DFT results

At the WC level, M'-YTaO4 in P2/c (remark: doubtful: it includes the strain energy of another functional's geometry) shows a formation energy from the elements of -3.34 eV atom⁻¹. Experiment gives it a formation enthalpy of -2067 kJ/mol (M' monoclinic, powder, 298 K, oxide melt solution calorimetry with literature oxide enthalpies).

At the PBEsol level, tetragonal Pb2Sn2Se2TeS in P4/mmm ((1,1) superlattice) shows a bulk modulus B of 53 GPa.